Within rev-vdW-DF2, a two-dimensional crystal of BO2N (in-plane uniaxial ε = -0.5%, ⊥ shortest lattice translation) is found to have a strain energy of 0.181 meV/atom and a uniaxial stress (tension positive) of -0.699 N/m.
V2Cd9Ga3 [P-3m1] was studied in DFT (PBE), where its average volume per atom equals 20.9 Å3/atom.
Within DFT (PBE), Cd2AsBr [P3m1, No. 156] is found to have an E_f of -0.37 eV atom⁻¹.
In the lab, Mn3Ga (I4/mmm) shows a saturation moment per atom of 0.1 μB (D0_22). tetragonal Mn3Ga was studied in DFT (PBE), where its net magnetization equals 0.43 μB/atom.
As measured, PbI2 (P63mc) has a volume of 41.84 Å³/atom (diffraction). 4H-PbI2 was studied in rev-vdW-DF2, where its average volume per atom equals 42.5 Å3/atom.
Within DFT (PBEsol), TiCuAl4 [Cmme, No. 67] is found to have a lattice constant a of 4.831 angstrom, a lattice parameter b of 8.298 angstrom, a c of 9.499 angstrom, a mass density of 3.826 g/cm³ and a mean nearest-neighbour distance of 2.528 angstrom.
Within r2SCAN meta-GGA, a two-dimensional crystal of As2Te3 (uniaxial strain of +1.5% parallel to the shortest primitive vector) is found to have a lowest ω_opt(Γ) (< 0 if imaginary) of 31.45 1/cm.
Within HSE06@PBE, HfGeO4 [P-4m2, No. 115] (in the HfSnO4 lattice) is found to have a computed band gap of 1.66 eV.
ordered BaZr0.5Ti0.5O3 [Fm-3m, No. 225] ((001) plane strained biaxially by +1.5%, remaining dimensions unchanged) was studied in B3LYP, where its computed minimum vertical band gap equals 4.106 eV.
Within DFT-LDA, Ca2CuO2Cl2 [I4/mmm, No. 139] ((001) plane strained biaxially by +1%) (remark: doubtful) is found to have a mean in-plane normal stress in the tension-positive convention of 2.324 GPa.
ordered Mg0.5Cd0.5Sn4Se5 [P3m1, No. 156] was studied in r2SCAN meta-GGA, where its average volume per atom equals 32.3 Å3/atom.
Within DFT (PBEsol), VZrC2 [R-3m, No. 166] is found to have a N(E) within ~0.2 eV of EF of 0.454 states/eV per atom and a mean Fermi speed of 3.952 10⁵ m/s.